Computed values

Task: estimate the DFT-r2SCAN result for the cesium calcium zinc oxide Cs2CaZn2O4 (C2/m, #12).
Answer: quadrupole coupling size (Ca) 6.13 MHz, highest NQR line (Ca) 1.29 MHz, field gradient Vzz (Zn) 7.23 ×10²¹ V/m², field gradient's asymmetry (Zn) 0.75, quadrupole coupling size (Zn) 21.3 MHz and highest NQR line (Zn) 5.88 MHz

Q: What does DFT-r2SCAN give for the Pd-Zr-Ga compound Pd2ZrGa (Pmmn, #59)?
A: The interband ε2 (0.5 eV) is 36, the interband ε2 (0.75 eV) is 30, the interband ε2 (1 eV) is 25, the interband ε2 (1.25 eV) is 22, the interband ε2 (1.5 eV) is 24 and the interband ε2 (2 eV) is 24.

Q: What does r²SCAN+U give for FeGe2O4 (Imma)?
A: The shear modulus is 51.3 GPa, the Young's modulus is 137 GPa, the Poisson ratio is 0.34, the density is 5.31 g/cm³, the hydrostatic bulk modulus is 133 GPa and the universal anisotropy index is 1.7.

Task: estimate the r²SCAN+U result for the strontium lanthanum iron oxide SrLa2Fe2O7 (I4mm, #107).
Answer: energy above hull 31 meV/atom and density 6.29 g/cm³

Task: estimate the DFT-r2SCAN result for Nb6FeNi (Pm-3).
Answer: field gradient Vzz (Nb) 13.2 ×10²¹ V/m², field gradient's asymmetry (Nb) 0.23, quadrupole coupling size (Nb) 102 MHz, highest NQR line (Nb) 17.0 MHz, field gradient Vzz (Fe) 0.00 ×10²¹ V/m² and field gradient Vzz (Ni) 0.00 ×10²¹ V/m²

Task: estimate the r²SCAN+U result for the sodium cerium copper fluoride Na2CeCuF8 (P-1, #2).
Answer: site moments (Cu) 0.78 μB

Q: What does DFT-r2SCAN give for Pt5ZnTe (P4/mmm)?
A: The colour CIELAB (L*) is 87, the colour CIELAB (a*) is -2, the colour CIELAB (b*) is 8 and the colour CIELAB (C*) is 8.

Q: What does DFT-r2SCAN give for the cobalt rhodium arsenide CoRhAs (F-43m, #216)?
A: The absorption of a small sphere in water (400 to 700 nm) is 17 μm²/μm³ and the absorption of a small sphere in water (700 to 1350 nm) is 4.7 μm²/μm³.

Q: What does r²SCAN+rVV10 give for K4OSe (P21/c)?
A: The electron effective mass is 0.38 m_e.

Task: estimate the DFT-r2SCAN result for Ag10Si4O13 (P-1, #2).
Answer: electron effective mass 0.52 m_e

Task: estimate the r²SCAN+rVV10 result for tetrathallium mercury hexaiodide (P4/mnc, #128).
Answer: gap slope with pressure -158 meV/GPa, theoretical gap slope with log volume 3.12 eV, theoretical least direct gap slope with log volume 3.12 eV and hydrostatic bulk modulus 19.7 GPa

Q: What does DFT-r2SCAN give for the vanadium nitride V32N3 (P2/m, #10)?
A: The volume is 12.6 Å³/atom.

Task: estimate the r²SCAN + spin-orbit coupling result for RbAgBrCl (Cmcm, #63).
Answer: valence spin splitting 0.00 meV, valence spin splitting coefficient α 0.00 eV Å, conduction spin splitting 0.00 meV and conduction spin splitting coefficient α 0.00 eV Å

Q: What does r²SCAN+U give for LiCu2BP2O8(OH)2 (C2/c, #15)?
A: The quadrupole coupling size (Cu) is 98.4 MHz, the highest NQR line (Cu) is 49.9 MHz, the field gradient Vzz (H) is 3.98 ×10²¹ V/m², the field gradient's asymmetry (H) is 0.10, the quadrupole coupling size (H) is 0.275 MHz and the highest NQR line (H) is 0.213 MHz.

Q: What does r²SCAN+U give for TlBe2VF8 (R-3)?
A: The mean Bader basin volume (Tl) is 31.0 Å³, the mean Bader basin volume (Be) is 1.3 Å³, the mean Bader basin volume (V) is 7.7 Å³ and the mean Bader basin volume (F) is 14.9 Å³.

Task: estimate the DFT-r2SCAN result for L21 YAg2In.
Answer: absorption of a small sphere in water (400 to 700 nm) 19 μm²/μm³ and absorption of a small sphere in water (700 to 1350 nm) 6.1 μm²/μm³

Task: estimate the DFT-r2SCAN result for the potassium zinc arsenide K2Zn5As4 (Cmcm, #63).
Answer: volume 21.5 Å³/atom
Measurements on K2Zn5As4 (Cmcm) find a volume of 21.57 Å³/atom (173 K, diffraction).

Task: estimate the DFT-r2SCAN result for the Mg-Zr compound Mg4Zr3 (I4/mmm, #139).
Answer: absorption of a small sphere in water (400 to 700 nm) 13 μm²/μm³ and absorption of a small sphere in water (700 to 1350 nm) 4.4 μm²/μm³

Q: What does r²SCAN+rVV10 give for the cesium lithium copper chloride CsLiCu2Cl4 (I222, #23)?
A: The mean Bader basin volume (Cs) is 36.0 Å³, the mean Bader basin volume (Li) is 3.6 Å³, the mean Bader basin volume (Cu) is 18.1 Å³ and the mean Bader basin volume (Cl) is 32.4 Å³.

Task: estimate the DFT-r2SCAN result for the magnesium cobalt boride MgCo3B2 (P6422, #181).
Answer: field gradient Vzz (Mg) -1.64 ×10²¹ V/m², field gradient's asymmetry (Mg) 0.27, quadrupole coupling size (Mg) 7.87 MHz, highest NQR line (Mg) 2.33 MHz, field gradient Vzz (B) -0.81 ×10²¹ V/m² and field gradient's asymmetry (B) 0.63

Q: What does DFT-r2SCAN give for Sr4TlSn3 (Pmm2)?
A: The volume is 35.2 Å³/atom.

Q: What does r²SCAN+U give for Cs3Pb2CuF9 (C2/m)?
A: The formation energy is -2.61 eV/atom.

Q: What does r²SCAN+rVV10 give for C20H10N4O2 (P-1)?
A: The gap slope with pressure is -64.0 meV/GPa, the theoretical gap slope with log volume is 1.01 eV, the theoretical least direct gap slope with log volume is 0.98 eV and the hydrostatic bulk modulus is 15.8 GPa.

Task: estimate the DFT-r2SCAN result for the lanthanum nickel gallium silicide La2NiGaSi2 (Imm2, #44).
Answer: absorption of a small sphere in water (400 to 700 nm) 15 μm²/μm³ and absorption of a small sphere in water (700 to 1350 nm) 6.4 μm²/μm³